GaAlAsSb (space group P3m1) (at 2 GPa) was studied in PBEsol, where its cell length a equals 4.119 Å, its c-axis lattice parameter equals 27.18 Å, its theoretical density equals 4.881 g/cm^3, its nearest-neighbor distance averaged over all atoms equals 2.499 Å, its minimum distance from As to its nearest neighbors equals 2.438 Å and its distance from As to its farthest first-shell neighbor equals 2.493 Å.
Nb$_{2}$LiNaO$_{6}$ (space group #146) (+1% equibiaxial strain in (10$\bar{1}$0)) was studied in PET-OMAD-S (machine-learned potential), where its energy difference ΔE with respect to the unstrained lattice equals 1.412 meV per atom and its average in-plane normal stress (+ tensile, − compressive) equals 1.960 GPa.
Within LDA, YSi2VO8 (space group I-4m2) (on the lattice of InSi2VO8) is found to have a CBM effective mass of 2.25 m_0.
Within PBE, ZnMgO$_{2}$ (space group #156) (-1% equibiaxial strain in (0001)) is found to have a strain perpendicular to the (0001) plane of 0.985 %.
SbBN$_{2}$ (space group #156) was studied in rev-vdW-DF2, where its D(E) averaged from about 0.4 eV below to about 0.4 eV above E$_{F}$ equals 0.201 states/eV per atom.
Within optB86b-vdW, tantalum pentoxide (space group #12) is found to have a hole effective mass m$_{h}$* harmonically averaged over directions of 1.299 m_0.
CrNb$_{2}$Se$_{4}$ (space group #12) (uniaxial strain ε = -1% along [100]) was studied in BLYP (remark: doubtful), where its average volume per atom equals 20 Å3/atom. In the lab, unstrained CrNb2Se4 (C2/m) shows a volume of 19.17 Å³/atom (diffraction).
Within MACE-MPA-0 (machine-learned potential), perovskite KCoF3 (space group Pm-3m) is found to have an average volume per atom of 14 Å3/atom. As measured, it has a volume of 13.49 Å³/atom (diffraction).
Ga$_{2}$PdLi (space group #225) (at 10 GPa) was studied in PET-OMat-S (machine-learned potential), where its average volume per atom equals 13 Å3/atom. Experiment gives Ga2PdLi (Fm-3m) at ambient pressure a volume of 13.87 Å³/atom (diffraction).
Within vdW-DF-C09, h-boron nitride (space group #194) (initial structure: P63/mmc) is found to have a ΔH$_{f}$ of -1.5 eV atom⁻¹. Experimentally, it has a formation enthalpy of -250.7 kJ/mol (powder, 298.15 K, fluorine bomb calorimetry).
sodium bifluoride (space group #166) was studied in optB86b-vdW (remark: without LO-TO splitting), where its highest phonon wavenumber at q = 0 (without LO–TO splitting) equals 1579 cm⁻¹. Experimentally, it has a highest zone-centre phonon of 1500 cm⁻¹ (A2u, HF2 asymmetric stretch, broad band, vibrational and neutron spectroscopy).
Within RPBE+D3, HgCdZnTe3 (space group P3m1) (remark: doubtful: the gap is so narrow that the bands may be inverted) is found to have a hole effective mass m$_{h}$* harmonically averaged over directions of 0.064 m_0.
WMoS2Se2 (space group P-6m2) was studied in LDA, where its calculated E$_{g}$ (direct) equals 0.787 eV. When WMoS2Se2 (alloy, P63/mmc) is measured, the optical gap is 1.74 eV (nanostructure, UV-Vis absorbance).
ZnCd$_{2}$S$_{3}$ (space group #156) was studied in MACE-MPA-0 (machine-learned potential), where its elastic modulus C$_{44}$ equals 14.64 GPa, its ν$_{VRH}$ equals 0.350, its speed of sound (longitudinal, polycrystalline) equals 4.210 km/s, its speed of sound (shear waves, polycrystal) equals 2.022 km/s and its Debye temperature derived from elastic moduli equals 234.0 K.
Within rVV10, 2H-tungsten ditelluride is found to have a cell length a of 3.606 Å, a c-axis lattice parameter of 14.29 Å, a theoretical density of 9.060 g/cm^3 and a nearest-neighbor distance averaged over all atoms of 2.774 Å. Experiment gives WTe2 (orthorhombic, Pmn21) a density of 9.43 g/cm³ (298 K).
Ti$_{4}$ZrN$_{5}$ (space group #87) (uniaxial strain ε = -1.2% along [100]) was studied in PBE, where its D(E) averaged from about 0.2 eV below to about 0.2 eV above E$_{F}$ equals 0.427 states/eV per atom, its energy difference ΔE with respect to the unstrained lattice equals 2.249 meV per atom and its axial stress under uniaxial loading (tensile positive) equals -5.939 GPa.
Within PET-OMat-S (machine-learned potential), Al$_{2}$Ni$_{9}$Pd (space group #123) (-3% equibiaxial strain in (001)) is found to have an energy difference ΔE with respect to the unstrained lattice of 15.58 meV per atom and an average in-plane normal stress (+ tensile, − compressive) of -7.871 GPa.
AlB5N6 (space group Amm2) was studied in HSE06@PBE, where its calculated E$_{gap}$ equals 4.2 eV.
Within PBE0@PBE, SnGeSi4N8 (space group Pm) (-3% biaxial strain in the (001) plane) is found to have a calculated E$_{gap}$ of 4.8 eV.
cubic sodium bismuthide (at 2 GPa) was studied in PET-OMat-S (machine-learned potential), where its average volume per atom equals 26 Å3/atom.
Hf2ZrTiO8 (space group C222) (+1.5% biaxial strain in the (001) plane) was studied in PBEsol, where its cell length a equals 5.640 Å, its b lattice parameter equals 10.50 Å, its c-axis lattice parameter equals 5.463 Å, its theoretical density equals 6.405 g/cm^3, its nearest-neighbor distance averaged over all atoms equals 2.006 Å and its minimum distance from Ti to its nearest neighbors equals 1.954 Å.
Within GFN1-xTB (tight binding), Ga3PAs2 (space group P3m1) is found to have a bulk modulus B of 61 GPa.
Within GFN1-xTB (tight binding), cubic TiS2 (space group Fd-3m) is found to have a calculated E$_{gap}$ of 0.3 eV. As measured, TiS2 (CdI2 type, P-3m1) has a band gap of 0.3 eV (single crystal).
SnSeTe (space group #156) (-2.25% uniaxial deformation along [1$\bar{1}$00], cell otherwise fixed) was studied in PBE+D3(BJ), where its calculated E$_{gap}$ equals 0.0 eV.